Compound & Space group & Case & Functional & Remark & Calculated band-gap energy [eV] & observed \\
\hline
A-type Y2O3 & P-3m1 & - & MS1 & - & 4.68 & Y2O3 (Ia-3): band gap = 5.5 eV \\
Ni2Co2ZrMg & Imm2 & superlattice, 1/1 stacking & rVV10 & - & 0.00 & - \\
SnZn2GeAs4 & Pc & superlattice, 2/2 stacking & DFT-HSE06 & doubtful: a label or description may not fit the structure that was computed & 0.72 & - \\
GaNiIrLi & F-43m & - & DFT-r2SCAN & - & 0.00 & - \\
CrB-type YGe & Cmcm & - & DFT-HSE06 & - & 0.00 & band gap = 0 eV (metallic, no gap) \\
ZrCuSiAs-type ZnLaAsO & - & - & DD-r2SCANH & - & 1.42 & band gap = 1.5 eV (tetragonal ZrCuSiAs-type, quoted from earlier work) \\
Cs2SnGeCl2Br4 & Cm & 2 + 2 superlattice & r2SCAN0 & doubtful: the result may owe much to the strain of another method's geometry & 2.25 & - \\
LuLaO3 & P2/c & superlattice, 2/2 stacking & DD-r2SCANH+SOC & - & 6.15 & LuLaO3 (perovskite, Pnma): optical gap = 5.6 eV \\
Pt2Cu3Au3 & P2/m & 1 + 1 superlattice & AM05 & - & 0.00 & - \\
PdAg4 & Immm & - & M11-L & - & 0.00 & - \\
NiPtCo4 & P6/mmm & - & PBEsol+DMFT & - & 0.00 & - \\
MgCN2 & R-3m & - & SCAN & - & 4.36 & - \\
Pt2SrGeSi & P4/nmm & - & WC & - & 0.00 & - \\
MAX-phase GaV2C & - & - & DFT-PBEsol & - & 0.00 & - \\
BiAl2Cs2AsH2 & P3m1 & superlattice, 2/2 stacking & HLE16 & doubtful: the gap is so narrow that the bands may be crossed or inverted & 0.04 & - \\
Cu2MoTaTi2 & P4mm & superlattice, 1/1 stacking & DFT-PBEsol & - & 0.00 & - \\